Mg5Zn2O7 [C2/m], +4.5% uniaxial deformation along [010]
functional: MACE-MPA-0+D3(BJ) (machine-learned potential)
cell volume per atom: 10 Å³ per atom

MgCr2O4 [Cmc21], -1% uniaxial deformation along [001]
functional: DFT-PBE
cell volume per atom: 10 Å³ per atom
experiment: unstrained MgCr2O4 (Fd-3m): volume = 10.32 Å³/atom (293 K, diffraction)

cubic GaN
functional: DFT-PBE
cell volume per atom: 12 Å³ per atom
experiment: GaN (P63mc): volume = 11.52 Å³/atom (diffraction)

Ni2NBr [P3m1]
functional: DFT-PBEsol
cell volume per atom: 14 Å³ per atom